DFT results

r2SCAN+D3(BJ) run on Sr3Pt4Ge2 (C2/m), (110) surface, 7.9 Å film finished: near-Fermi-level density of states (DOS, window half-width ≈ 0.2 eV) = 0.470 states/eV per atom
r2SCAN meta-GGA run on InRh₂Ba, (10-10) film, thickness ≈ 12 Å, indices referred to the ordered cell, Co substituted for the outermost Rh finished: near-Fermi-level density of states (DOS, window half-width ≈ 0.2 eV) = 0.627 states/eV per atom, spin polarisation near the Fermi level = -6.84 %, largest single-site spin moment (m_max) = 2.062 Bohr magnetons
HSE06 hybrid DFT run on MnCaSb₂ (P4/nmm), (101)-oriented surface, 11.9 Å thick film (remark: not the ground state) finished: near-Fermi-level density of states (DOS, window half-width ≈ 0.2 eV) = 0.293 states/eV per atom, spin polarisation near the Fermi level = -2.26 %, largest single-site spin moment (m_max) = 4.221 Bohr magnetons
GGA-PBEsol run on Ti₂HfC₂ (R-3m), (11-20)-oriented surface, 6.3 Å thick film finished: near-Fermi-level density of states (DOS, window half-width ≈ 0.2 eV) = 0.864 states/eV per atom
r2SCAN+SOC run on HfY₅P₆ (C2/m), (010)-oriented surface, 5.9 Å thick film finished: near-Fermi-level density of states (DOS, window half-width ≈ 0.2 eV) = 0.339 states/eV per atom
DFT-LDA run on In₃Ir₂TiZr₂ (Amm2) finished: near-Fermi-level density of states (DOS, window half-width ≈ 0.2 eV) = 0.402 states/eV per atom
r2SCAN+rVV10 run on RuCr₃ (P4/mmm), (110)-oriented surface, 4.0 Å thick film (remark: doubtful: the run may have ended in a false, metastable or unconverged electronic or spin state) finished: near-Fermi-level density of states (DOS, window half-width ≈ 0.2 eV) = 1.248 states/eV per atom, spin polarisation near the Fermi level = 65.04 %, largest single-site spin moment (m_max) = 3.299 Bohr magnetons
r2SCAN meta-GGA run on Pt₃V (P6₃/mmc) finished: near-Fermi-level density of states (DOS, window half-width ≈ 0.2 eV) = 0.870 states/eV per atom, spin polarisation near the Fermi level = 50.68 %, largest single-site spin moment (m_max) = 1.232 Bohr magnetons; vs experimental value: Pt3V (phase not stated): ordered moment = 1 μB (for V, 1.7 K, atomically ordered)
HSE12s run on AlY₃ (Pm-3m), (311)-oriented surface, 8.5 Å thick film finished: near-Fermi-level density of states (DOS, window half-width ≈ 0.2 eV) = 1.067 states/eV per atom
r2SCAN meta-GGA run on PtSrBaSi, (11-20) film, thickness ≈ 11 Å, indices referred to the ordered cell, La substituted for the outermost Ba finished: near-Fermi-level density of states (DOS, window half-width ≈ 0.2 eV) = 0.770 states/eV per atom
r2SCAN meta-GGA run on RuMn₄Hf₅ (P4/mmm), (110)-oriented surface, 4.4 Å thick film finished: near-Fermi-level density of states (DOS, window half-width ≈ 0.2 eV) = 0.908 states/eV per atom, spin polarisation near the Fermi level = -33.73 %, largest single-site spin moment (m_max) = 3.529 Bohr magnetons
MVS run on PtScMg, (001) film, thickness ≈ 8 Å, indices referred to the ordered cell, Ti substituted for the outermost Sc finished: near-Fermi-level density of states (DOS, window half-width ≈ 0.2 eV) = 0.752 states/eV per atom
GGA-PBEsol run on In₂Te (Cmcm), (100)-oriented surface, 6.5 Å thick film finished: near-Fermi-level density of states (DOS, window half-width ≈ 0.2 eV) = 0.333 states/eV per atom
HSEsol run on Pd₃Ta, (10-10) film, thickness ≈ 14 Å, indexed as {10-10} in the underlying hexagonal cell, Ni substituted for the outermost Pd finished: near-Fermi-level density of states (DOS, window half-width ≈ 0.2 eV) = 0.376 states/eV per atom
HISS run on Zn₆AgPd₂ (P-62m), (10-10)-oriented surface, 19.2 Å thick film finished: near-Fermi-level density of states (DOS, window half-width ≈ 0.2 eV) = 0.237 states/eV per atom
HISS run on SrCuMnTe3 (P21/m), (001) surface, 9.0 Å film finished: near-Fermi-level density of states (DOS, window half-width ≈ 0.2 eV) = 0.331 states/eV per atom, spin polarisation near the Fermi level = 79.85 %, largest single-site spin moment (m_max) = 4.602 Bohr magnetons
LDA (VWN) run on Pd₂Nb (I4/mmm), (110)-oriented surface, 7.1 Å thick film finished: near-Fermi-level density of states (DOS, window half-width ≈ 0.2 eV) = 0.809 states/eV per atom
HSE03 run on Mo₄V (C2/m), (001)-oriented surface, 8.0 Å thick film finished: near-Fermi-level density of states (DOS, window half-width ≈ 0.2 eV) = 0.610 states/eV per atom
DFT-LDA run on Ag₃CaSr₂ (P-3m1), (10-10)-oriented surface, 13.9 Å thick film finished: near-Fermi-level density of states (DOS, window half-width ≈ 0.2 eV) = 0.785 states/eV per atom
rev-vdW-DF2 run on Ni₃Mn (P6₃/mmc) finished: near-Fermi-level density of states (DOS, window half-width ≈ 0.2 eV) = 1.300 states/eV per atom, spin polarisation near the Fermi level = -11.29 %, largest single-site spin moment (m_max) = 3.144 Bohr magnetons; vs experimental value: Ni3Mn (alloy, Pm-3m): ordered moment = 3.2 μB (for Mn, Neutron diffraction)
LDA+SOC run on RuUB₄ (Cmmm), (010)-oriented surface, 4.7 Å thick film finished: near-Fermi-level density of states (DOS, window half-width ≈ 0.2 eV) = 1.132 states/eV per atom
optB88-vdW run on Zn₄PtLa₅ (P4/mmm), (110)-oriented surface, 10.5 Å thick film finished: near-Fermi-level density of states (DOS, window half-width ≈ 0.2 eV) = 0.846 states/eV per atom
vdW-DF3-opt1 run on AuMgP (P3m1) finished: near-Fermi-level density of states (DOS, window half-width ≈ 0.2 eV) = 0.200 states/eV per atom
r2SCAN+rVV10 run on Al₄NiRh₂ (R-3m) finished: near-Fermi-level density of states (DOS, window half-width ≈ 0.2 eV) = 0.268 states/eV per atom